DFT results

Crystal & Symmetry & System & Theory & Remark & Result & experimental value \\
\hline
NbSnS$_4$ & P$\bar{3}$m1 & - & LAK & doubtful: it includes the strain energy of another functional's geometry & E$_{form}$ -0.8 eV atom⁻¹ & - \\
ordered AlP$_{0.2}$As$_{0.8}$ & Imm2 & - & PET-OMat-S (machine-learned potential) & - & incompressibility 70 GPa & - \\
Cd$_4$Zn$_2$S$_3$Se$_3$ & P3m1 & I$_\text{S}$ (site 2 of 3), substituted fraction x = 1/9 & PET-OMAD-S (machine-learned potential) & - & energy of substitution 0.8 eV & - \\
1T-HfS$_2$ & - & - & r2SCAN+D3(BJ) & - & volume 22 Å3/atom & - \\
Cu2ZnSnSe2S2 & P1 & - & BLYP & doubtful: it includes the strain energy of another functional's geometry & E$_{form}$ -0.4 eV atom⁻¹ & - \\
HfMo (010) & Cmmm & 7.4-Å-thick slab & PBE & - & DOS within ~0.2 eV of E$_F$ 1.305 states/eV per atom & - \\
chalcopyrite ZnSiAs$_2$ & I$\bar{4}$2d & neutral Va$_\text{As}$, cell size N$_{atoms}$ = 32 & PBEsol+D3(BJ) & - & net μ$_{spin}$ per cell 0.916 μ_B; maximum spin magnetic moment on a single atom 0.199 μ_B & - \\
C$_5$Si & P3m1 & Al$_\text{C}$ (site 5 of 5), +0.75% equibiaxial strain in (0001) ∥ cubic {111}, replacing 1 in every 45 & PBE+D3(BJ) & doubtful: it includes the strain energy of another functional's geometry & energy of substitution 3.1 eV & - \\
ordered Ga$_{0.5}$Al$_{0.5}$As$_{0.5}$Sb$_{0.5}$ & Pmm2 & Pb$_\text{Ga}$, substituted fraction x = 1/8 & r2SCAN & - & energy of substitution 1.4 eV & - \\
ordered In$_{0.5}$Ga$_{0.5}$ & Pm$\bar{3}$m & - & PBEsol & - & a-axis length 3.531 Å & - \\
B1 NaI & - & - & SevenNet-0+D3(BJ) (machine-learned potential) & - & volume 32 Å3/atom & volume = 33.90 Å³/atom (diffraction) \\
WVS2Se2 & P3m1 & Nb substituting for W, 1 in 4 & PBE+D3(BJ) & - & DOS within ~0.4 eV of E$_F$ 0.419 states/eV per atom; DOS spin polarization near E$_F$ -17.75 %; net μ$_{spin}$ per cell 3.175 μ_B; maximum spin magnetic moment on a single atom 0.673 μ_B & - \\